Computed values

formula	space group	system	method	remark	result	measured
tetragonal Ga₄Ta₄Sc₃Hf	I4mm	-	r2SCAN meta-GGA	-	mass per unit volume 9.497 g/cm^3; nearest-neighbor distance averaged over all atoms 2.804 Å; cell parameter a 5.555 Å; lattice parameter c 14.91 Å; average distance from Sc to its 9 nearest neighbors 3.015 Å; average distance from Hf to its 9 nearest neighbors 2.988 Å	-
rhombohedral Cd₄MgSe₃Te₂	R3m	-	r2SCAN meta-GGA	-	conduction-band effective mass 0.12 m_0	-
baddeleyite-type NbNO	P21/c	-	r²SCAN+D3(BJ)-ATM	-	average volume per atom 10.7 Å3/atom	volume = 10.65 Å³/atom (diffraction)
cubic CsRbS	F4̄3m	-	HLE17	-	theoretical band-gap energy 3.24 eV	-
tetragonal CaBa₄Se₅	I4/mmm	-	rVV10	doubtful: it includes the strain energy of another functional's geometry	formation energy per atom -2.06 eV/atom	-
tetragonal NiCoP	P4/nmm	-	SevenNet-0 (machine-learned potential)	-	elastic modulus C11 260.8 GPa; elastic modulus C12 166.5 GPa; elastic modulus C13 188.9 GPa; elastic modulus C33 396.7 GPa; elastic modulus C44 -20.41 GPa	-
monoclinic GaInSe₂Te	Cm	-1.5% (001) biaxial strain	r²SCAN+D3(BJ)	-	cell parameter a 6.869 Å; length of lattice vector b 3.969 Å; lattice parameter c 20.14 Å; mass per unit volume 5.722 g/cm^3; nearest-neighbor distance averaged over all atoms 2.545 Å; shortest Ga–X distance (X in the first shell) 2.325 Å	-
tetragonal Pt₂FeSb	I4/mmm	same cell size and shape as FeRh₂Sb	DFT (PBEsol)	-	lowest ω_opt(Γ) (< 0 if imaginary) 67.14 1/cm	-
rhombohedral GaIn₄N₅	R3̄m	same cell size and shape as Sc₄GaN₅	CAM-B3LYP	-	theoretical minimum direct band gap 5.123 eV	Ga0.2In0.8N (alloy, P63mc): band gap = 0.98 eV (film, 10 K, photoluminescence)
MgHgO2	R-3m	-	DFT-LDA	-	formation energy per atom -1.83 eV/atom	-
wurtzite ZnTe	-	biaxially strained by +2.4% in the (0001) plane, cell otherwise fixed	DFT (PBEsol)	-	total energy per atom referenced to zero strain 9.824 meV/atom; average in-plane normal stress (+ tensile, − compressive) 2.636 GPa	-
Li2InCl3	Immm	-	PET-MAD-S 1.6 (machine-learned potential)	without LO-TO splitting	highest optical phonon frequency at Γ 345 1/cm	-
monoclinic BiSbTe₃	C2/m	-	DFT-LDA	-	formation energy per atom -0.15 eV/atom	-
RbMgBiBr6	P312	-	r2SCAN meta-GGA	-	conduction-band effective mass 1.08 m_0	-
monoclinic KNO₂	C2	-	GAM	-	average volume per atom 18.7 Å3/atom	KNO2 (Cm): volume = 18.41 Å³/atom (diffraction)
orthorhombic AlGa₂In₃As₆	Pmm2	-	PET-OMat-S (machine-learned potential)	-	formation energy per atom -0.29 eV/atom	-
Mg2SeTe	R-3m	+1% uniaxial strain along [1-100]	DFT (PBEsol)	-	theoretical minimum direct band gap 1.265 eV	-
cubic NbIn₃S₄	I4̄3m	-	DD-r²SCANH+SOC	-	theoretical band-gap energy 2.66 eV	-
tetragonal ZnBa₂O₂ClBr	I4mm	-	SevenNet-l3i5+D3(BJ) (machine-learned potential)	-	lowest ω_opt(Γ) (< 0 if imaginary) 66.07 1/cm	-
ZrNiCuSi2	I-4m2	-	MACE-MPA-0 (machine-learned potential)	-	lowest ω_opt(Γ) (< 0 if imaginary) 125.9 1/cm	-
NiAs-type ScTe	P63/mmc	-	HSE06 hybrid DFT	doubtful	average Fermi velocity 4.719 10⁵ m/s	-
tetragonal AuNb₇	P4/mmm	under an applied pressure of 4 GPa	HSE06 hybrid DFT	-	mean density of states in a window of roughly ±0.2 eV centred on EF 0.610 states/eV per atom	-
orthorhombic PtPdSi₂	Pmc2₁	-	DFT (PBEsol)	-	average volume per atom 14.7 Å3/atom	-
cubic PdRb₂H₆	Fm3̄m	-1.6% uniaxial strain parallel to [110]	M05-2X	-	theoretical band-gap energy 6.62 eV	-